First-principles data

compound & space group & system & measured & theory & remark & V/N [Å3/atom] \\
\hline
ordered AlP0.5As0.5 & R3m, #160 & -1.6% (10-10) biaxial strain & - & GFN1-xTB (tight binding) & - & 21.0 \\
Fe3BaO4 & Cmmm, #65 & - & - & PET-OMat-S (machine-learned potential) & doubtful: it relaxed to a cell whose proportions differ from the given one's by over 8% & 16.3 \\
ZnAg2S2 & P21/c, #14 & - & - & DFT (PBEsol) & - & 18.4 \\
TiV2NbO8 & P2/m & at 2.5 GPa & - & SevenNet-l3i5 (machine-learned potential) & - & 10.9 \\
fcc Ag & - & -1.5% (110) biaxial strain & unstrained Ag (Fm-3m): volume = 17.06 Å³/atom (diffraction) & DFT (PBEsol) & - & 16.4 \\
antiperovskite InSc3N & Pm-3m, #221 & at a pressure of 6 GPa & InSc3N (Pm-3m) at ambient pressure: volume = 17.60 Å³/atom (diffraction) & DFT-LDA & - & 16.1 \\
SrO3 & P-421m, #113 & - & - & HSE06 hybrid DFT & - & 12.6 \\
ZnTe & P6422, #181 & at a pressure of 2 GPa & ZnTe (F-43m) at ambient pressure: volume = 28.22 Å³/atom (diffraction) & HSE06 hybrid DFT & - & 25.2 \\